Simulation summary

hybrid DFT (HSE06) predicts that thortveitite-type In2Si2O7 has a theoretical minimum direct band gap of 4.79 eV and a theoretical band gap with SOC of 4.72 eV.
hybrid DFT (HSE06) predicts that Cs2HgSnTe4 in I-42m has a theoretical minimum direct band gap of 1.89 eV.
hybrid DFT (HSE06) gives trigonal LiCa3Mg5P5S in P3m1, #156 a theoretical minimum direct band gap of 3.00 eV and an energy above the lowest-energy combination of other phases of 14 meV per atom.
HSE06+D3 predicts that SrBi2O4 in C2/c has a theoretical minimum direct band gap of 3.90 eV, a density ρ of 7.54 g/cc and an energy above the lowest-energy combination of other phases of 9 meV per atom. Experiment gives SrBi2O4 (C2/m) a density of 7.392 g/cm³ (from XRD lattice parameters).
hybrid DFT (HSE06) gives cubic CoScTe in F-43m, #216 a theoretical minimum direct band gap of 1.71 eV.
DFT (r2SCAN) predicts that α-B2O3 in P3121, #152 has a theoretical minimum direct band gap of 7.59 eV.
hybrid DFT (HSE06) predicts that rhombohedral MgAl2S4 in R-3m, #166 has a theoretical minimum direct band gap of 3.17 eV. In experiments on MgAl2S4 (Pnma), the optical gap is 4.33 eV (at 13 K, by optical absorption, on a single crystal).
r2SCAN+U gives tetragonal LiCoSiO4 in P4122, #91 a theoretical minimum direct band gap of 3.51 eV.
hybrid DFT (HSE06) predicts that tetragonal CrNb2O6 in P42/mnm, #136 has a theoretical minimum direct band gap of 1.13 eV and a theoretical band gap with SOC of 0.92 eV.
hybrid DFT (HSE06) predicts that orthorhombic CsZn2GeP3 in Ama2, #40 has a theoretical minimum direct band gap of 0.75 eV.
hybrid DFT (HSE06) predicts that monoclinic GeSi2O6 in C2, #5 has a theoretical minimum direct band gap of 6.22 eV.
hybrid DFT (HSE06) predicts that cubic ordered Mg0.25Hg0.75Se in P-43m, #215 has a theoretical minimum direct band gap of 0.76 eV.
hybrid DFT (HSE06) gives Os3Te2Se4 in Pbca a theoretical minimum direct band gap of 0.26 eV.
hybrid DFT (HSE06) gives tetragonal VBO4 in I-4, #82 a theoretical minimum direct band gap of 4.50 eV.
hybrid DFT (HSE06) predicts that tetragonal AgIn3Sb2Te2 in P-4m2, #115 has a theoretical minimum direct band gap of 0.45 eV.
hybrid DFT (HSE06) predicts that hexagonal BeAlSiO3N in P63/m, #176 has a theoretical minimum direct band gap of 6.61 eV.